Calculated properties

2H-SnS2 (P-3m1) was studied in HSE06, where its theoretical electronic band gap equals 2.10 eV. Measurements on it find a band gap of 2.21 eV (CdI2 type, single crystal, 300 K, indirect, allowed transitions, optical absorption).
Within PBE, the (100) surface of rutile-type ZrO2 (P42/mnm) (4.9 Å film) is found to have a theoretical electronic band gap of 4.25 eV. Measurements on bulk ZrO2 (phase not stated) find a band gap of 5.8 eV (indirect).
Within rSCAN, orthorhombic Ti4PdPt3Sn2Si2 (Cmm2, #35) is found to have a theoretical electronic band gap of 0.90 eV.
The (010) surface plane of orthorhombic SrCaPt2Cd (Imm2, #44) (11.7 Å film) was studied in PBE, where its theoretical electronic band gap equals 0.00 eV.
The (0001) surface plane of low quartz (SiO2) (5.4 Å film) was studied in r²SCAN0+D4, where its theoretical electronic band gap equals 6.43 eV. In the lab, bulk SiO2 (quartz, P3121) shows a band gap of 9.0 eV (approximate).
cubic ordered GaAs0.75P0.25 (P-43m, #215) was studied in HSE06, where its theoretical electronic band gap equals 1.69 eV. In experiments on GaAs0.75P0.25 (alloy, F-43m), the band gap is 1.72 eV (film, photoluminescence).
Within HSE06@PBE, monoclinic ordered AlAs0.5Sb0.5 (Cm, #8) is found to have a theoretical electronic band gap of 1.10 eV.
The (010) surface plane of orthorhombic ordered Si0.75Ge0.25 (Imm2, #44) (19.3 Å film, hydrogen-capped) was studied in HSE06@PBE, where its theoretical electronic band gap equals 1.04 eV.
An ultrathin sheet of orthorhombic MoReS4 (Pmmn, #59) (2 layers) was studied in LDA (VWN), where its theoretical electronic band gap equals 0.00 eV.
Within PBE+rVV10L, the (10-10) surface plane of hexagonal SiC (P63/mmc, #194) (4.9 Å film) (remark: doubtful: the gap is so narrow that the bands may be crossed or inverted) is found to have a theoretical electronic band gap of 0.07 eV. As measured, bulk SiC (8-layer polytype, P63mc) has a band gap of 2.8 eV (optical).
Within r²SCAN+rVV10, monoclinic Ta4WTiC6 (C2/m, #12) is found to have a theoretical electronic band gap of 0.00 eV.
trigonal ordered In0.5Ga0.5Se (P3m1, #156) was studied in HSE06@PBE, where its theoretical electronic band gap equals 0.99 eV.
Within HSE06@PBE, orthorhombic Ge2N2O (Cmc21, #36) is found to have a theoretical electronic band gap of 3.97 eV.
Within LDA (VWN), the (110) surface plane of cubic FeCoMn2 (F-43m, #216) (4.0 Å film) is found to have a theoretical electronic band gap of 0.00 eV.
Within PBE+D3, trigonal ordered In0.5Ga0.5Sb (P3m1, #156) is found to have a theoretical electronic band gap of 0.00 eV. In the lab, In0.5Ga0.5Sb (alloy, F-43m) shows a band gap of 0.34 eV.
rhombohedral ordered AlTe0.5Se0.5 (R3m, #160) was studied in PBE+D3(BJ), where its theoretical electronic band gap equals 0.83 eV.